formula; space group; case; theory; remark; result; measured
ordered Ga₀.₂₅Al₀.₇₅N; #8; -1% biaxial strain in the (001) plane; PBEsol; -; "unit-cell edge length a 11.33 Å; lattice parameter b 3.099 Å; cell length c 5.433 Å; volumetric mass density 4.066 g/cc; nearest-neighbor distance averaged over all atoms 1.889 Å; minimum first-shell coordination distance d_min of Ga 1.925 Å"; -
ordered Sn₀.₂₅Ge₀.₇₅O₂; #65; -1.5% uniaxial strain along [001]; r2SCAN+D3(BJ); -; "directional harmonic mean hole mass ⟨1/mh*⟩⁻¹ 1.362 m0; energy relative to the unstrained structure 3.184 meV/atom; uniaxial stress (tension positive) -6.732 GPa"; -
Co4 Ni2 Ru1; #8; -1.6% biaxial strain in the (010) plane; PBEsol; -; mean atomic volume 10.6 Å^3/atom; -
MgCoO2; R3m; -; rigid-ion Morse (force field); "not the ground state; without LO-TO splitting"; ω_max(Γ) 661 cm-1; -
Mo1 N2 Ta1; #44; -; PBEsol; -; distance from tantalum to the furthest atom in its first coordination sphere 2.204 Å; -
Fe; #139; -2% biaxial strain in the (100) plane; MEAM (force field); -; "energy relative to the unstrained structure 9.691 meV/atom; direction-averaged in-plane stress σip (positive for tension) -6.745 GPa"; -
LiNbO3-type MnTiO₃; -; -2.25% biaxial strain in the (0001) plane; PBEsol; -; lattice strain perpendicular to the (0001) planes 2.257 %; -
Br1 Mg2 P1; #160; -; vdW-DF-cx; doubtful; directional harmonic mean hole mass ⟨1/mh*⟩⁻¹ 0.396 m0; -
P1 Ta1; #109; -1.6% uniaxial strain along [100]; PET-OMAD-S (machine-learned potential); without LO-TO splitting; ω_max(Γ) 396 cm-1; unstrained P1 Ta1 (I41md): highest zone-centre phonon 411 cm⁻¹ (single crystal, Raman at room temperature)
N6 Nb1 Ta3 Ti2; #187; -; PBEsol; -; "volumetric mass density 11.20 g/cc; nearest-neighbor distance averaged over all atoms 2.156 Å; unit-cell edge length a 2.938 Å; cell length c 16.17 Å; mean distance d_avg of the 6 nearest atoms from the Ti site 2.142 Å"; -
Ta2WMoSe8; P3m1; +3% biaxial strain in the (0001) plane; PBE+D3(BJ); -; mean atomic volume 21.6 Å^3/atom; -
InGaTe2; I4/mcm; +2.4% biaxial strain in the (001) plane; PBEsol; -; "energy relative to the unstrained structure 4.975 meV/atom; direction-averaged in-plane stress σip (positive for tension) 1.150 GPa"; -
Hf2 O8 Ti1 V1; #8; +1% biaxial strain in the (100) plane; PBEsol; -; total magnetic moment per atom 0.08 μB per atom; -
rock-salt ScN; #225; -1.2% uniaxial strain along [110]; PBE; -; "density of states within about 0.2 eV of the Fermi energy 0.022 states/eV per atom; energy relative to the unstrained structure 2.014 meV/atom; uniaxial stress (tension positive) -4.711 GPa"; -
PtS2; P-3m1; -1.5% uniaxial strain along [11-20], other dimensions held; MACE-MPA-0+D3(BJ) (machine-learned potential); "doubtful: it relaxed to a cell whose proportions differ from the given one's by over 8%; without LO-TO splitting"; ω_max(Γ) 331 cm-1; PtS2 (P-3m1): highest zone-centre phonon 343 cm⁻¹ (film, Raman)
Al2 In1 N6 Sc3; #99; -; rSCAN; -; theoretical direct gap Eg,dir 0.856 eV; -